At the GW (G0W0@LDA) level, trigonal Hf1 S3 Se1 Sn1 (P3m1) (+1.2% [1-100] uniaxial strain) shows a calculated band gap Eg of 1.03 eV.
At the MACE-MPA-0 (machine-learned potential) level, hexagonal Ag1 B1 Mg1 O3 (P6_3/mmc) shows a formation energy of -2.03 eV atom⁻¹.
Experiment gives Ti2O3 (R-3c) a volume of 10.44 Å³/atom (diffraction). According to SevenNet-l3i5 (machine-learned potential), corundum-type Ti2O3 (R-3c) has a V/N of 10.6 A^3/atom.
At the PBE level, monoclinic Ir1 Pd3 Si4 (Pm) shows a ⟨d⟩ from the Pd site to its 10 NNs of 2.686 angstrom.
At the r2SCAN level, hexagonal C2 Si1 Ti1 (P6_3mc) shows an electron effective mass m* of 0.39 m_0.
According to PBEsol, W5HfCN5 (P3m1) has a volumetric mass density of 15.45 g/cm³, a mean nearest-neighbour distance of 2.125 angstrom, an a-axis lattice constant of 3.210 angstrom, a unit cell dimension c of 14.21 angstrom and a ⟨d⟩ from the W site to its 6 NNs of 2.192 angstrom.
According to PBEsol, tetragonal Al1 O6 Sr2 Ta1 (P4/mmm) (-2% isotropic strain within the (001) plane) (remark: doubtful) has an electron effective mass m* of 0.38 m_0.
At the SevenNet-l3i5 (machine-learned potential) level, monoclinic Co1 Fe5 Mn1 (Cm) (+0.5% isotropic strain within the (100) plane) shows a V/N of 11.5 A^3/atom.
According to LDA, tetragonal Al2 Lu1 O6 Y1 (I-42m) has a hole eff. mass (directional harmonic avg.) of 1.015 m_0.
According to GW (G0W0@PBE), orthorhombic Cd1 Mg1 O4 Zn2 (Amm2) (+2% [100] uniaxial strain) has a calculated smallest direct gap of 1.704 eV.
According to SevenNet-l3i5 (machine-learned potential), hexagonal Cd2 Zr1 (P6_3/mmc) has a V/N of 22.0 A^3/atom.
At the PW91 level, rhombohedral Li1 Na1 Nb1 O6 Ta1 (R3) shows an electron effective mass m* of 1.28 m_0.
According to rigid-ion Morse (force field), trigonal Mg1 O4 Zn3 (P3m1) (-2.4% isotropic strain within the (11-20) plane) has a strain energy per atom of 5.202 meV/atom and an average in-plane stress (tensile positive) of -2.671 GPa.
Measurements on GeO2 (P42/mnm) find a volume of 9.20 Å³/atom (diffraction). According to SevenNet-0 (machine-learned potential), beta-quartz GeO2 (P6222) has a V/N of 16.8 A^3/atom.
According to PBE, orthorhombic Mo1 O9 W2 (Cmmm) (+0.75% [010] uniaxial strain) has a longest O–neighbour distance in the first coordination sphere of 1.928 angstrom and a mean transverse strain ε_trans of -0.097 %.
Experiment gives Si (Fd-3m) a volume of 20.02 Å³/atom (diffraction). At the PW91 level, hexagonal diamond Si (P6_3/mmc) shows a V/N of 20.4 A^3/atom.
At the PBE level, Ga4NP2As (R3m) shows a volumetric mass density of 4.634 g/cm³, a mean nearest-neighbour distance of 2.250 angstrom, an a-axis lattice constant of 3.788 angstrom, a unit cell dimension c of 37.18 angstrom and a first-shell ⟨d⟩ at the Ga site of 2.319 angstrom.
At the vdW-DF-cx level, rhombohedral Ag2 Au1 Lu4 Ru1 (R-3m) shows a formation energy of -0.52 eV atom⁻¹.
At the LDA level, CdZnTe2 (R3m) (-2.25% biaxial strain in the (0001) plane) shows a V/N of 29.0 A^3/atom.
According to HSE06, hexagonal Ge1 Si3 (P-6m2) (+0.75% isotropic strain within the (11-20) plane) has a calculated band gap Eg of 0.89 eV.
According to r2SCAN+D3(BJ)-ATM, rhombohedral Cl2 Zn1 (R-3m) has a static εr of 8.6.
At the r2SCAN level, HgSnS2 (R3m) shows an electron effective mass m* of 0.59 m_0.
At the PBEsol level, a freestanding sheet of Hf1 S1 Te1 shows a workfunction of 5.29 eV.
At the r2SCAN level, TmSb (Fm-3m) shows a net magnetic moment μ of 0.85 Bohr magnetons per atom.
At the PBEsol level, trigonal Ir1 Ni1 Ru1 Si6 (P3m1) (remark: doubtful: it includes the strain energy of another functional's geometry) shows a formation energy of -0.43 eV atom⁻¹.
At the PBE level, K2Ge2Si2O7 (P-3m1) shows a volumetric mass density of 3.209 g/cm³, a mean nearest-neighbour distance of 1.883 angstrom, an a-axis lattice constant of 5.459 angstrom, a unit cell dimension c of 7.853 angstrom and a ⟨d⟩ from the Ge site to its 3 NNs of 1.941 angstrom.
According to HSE06, orthorhombic Ge1 O4 Sn1 (Cmmm) (-1.5% isotropic strain within the (010) plane) has a calculated band gap Eg of 2.78 eV.
According to PBEsol, orthorhombic Au1 Cu2 Sn1 (Pmmn) has a formation energy of -0.06 eV atom⁻¹.
According to HSE06, Ga2NBr (P-6m2) has a calculated smallest direct gap of 1.382 eV.
At the PBE level, monoclinic Nb1 O10 Ta2 V1 (Pm) shows a formation energy of -2.66 eV atom⁻¹.
According to PBEsol, BiRuO3 (R3c) has a V/N of 11.8 A^3/atom.
According to PET-OMat-S (machine-learned potential), monoclinic Co2 Ge1 S2 Se1 (P2_1) (+2.4% isotropic strain within the (010) plane) has a strain energy per atom of 15.13 meV/atom and an average in-plane stress (tensile positive) of 6.564 GPa.